compound & symmetry & system & functional & mean atomic volume [Å³ per atom] & lab value \\
\hline
InGaAl10N10As2 & P1 & - & MACE-MPA-0 (machine-learned potential) & 12.8 & - \\
C28H22O2S4 & P2_1/c, No. 14 & at p = 1 GPa & r2SCAN+D3(BJ) & 9.8 & C28H22O2S4 (P21/c) at ambient pressure: volume 10.96 Å³/atom (173 K, diffraction) \\
Cr5W4 & P-3m1, No. 164 & - & GGA-PBEsol & 13.2 & - \\
ordered SbTeSe0.75S0.25 & P1, No. 1 & -3% [010] uniaxial strain & r²SCAN & 30.9 & - \\
SrAu2Ga2 & P4/nmm, No. 129 & at p = 3 GPa & HSE06 & 20.9 & - \\
Eu2Co3RuSi4 & C222, No. 21 & +2% [010] uniaxial strain & r²SCAN & 16.0 & - \\
Ta2W3N5 & Amm2, No. 38 & at p = 2.5 GPa & PET-OMat-S (machine-learned potential) & 10.5 & - \\
C4H8N2O2Se & P-1 & +1% biaxial strain in the (010) plane & PET-MAD-S 1.6+D3(BJ) (machine-learned potential) & 9.8 & - \\